r²SCAN+rVV10 predicts that Ca4Na (P6_3/mmc) has an atomic volume of 42.1 Å^3/atom.
HSE predicts that Zn3SiO5 (R3m) has an atomic volume of 14.6 Å^3/atom.
r²SCAN predicts that GaRuTh (P-62m) has an atomic volume of 20.1 Å^3/atom.
r²SCAN+rVV10 gives GaO (Pnnm) an atomic volume of 14.9 Å^3/atom.
Experiment gives NbO5P (P4/n) a volume of 11.97 Å³/atom (298 K, diffraction). r²SCAN+rVV10 predicts that tetragonal NbO5P has an atomic volume of 11.8 Å^3/atom.
r²SCAN+rVV10 predicts that CoYC (P4_2/mmc) has an atomic volume of 15.2 Å^3/atom.
r²SCAN+rVV10 gives Sr3Sb2O2Te4 (C2/m) an atomic volume of 28.9 Å^3/atom.
Measurements on CuBr (F-43m) find a volume of 23.09 Å³/atom (diffraction). r²SCAN gives gamma-CuBr an atomic volume of 22.6 Å^3/atom.
r²SCAN+rVV10 gives WTlKO4 (Pnma) an atomic volume of 18.3 Å^3/atom.
r²SCAN predicts that PdSeS (P2_13) has an atomic volume of 18.8 Å^3/atom.
r²SCAN predicts that Na2ZnO4H4 (P2_1/c) has an atomic volume of 9.5 Å^3/atom.
r²SCAN+rVV10 gives InMgCl3 (Pnma) an atomic volume of 24.2 Å^3/atom.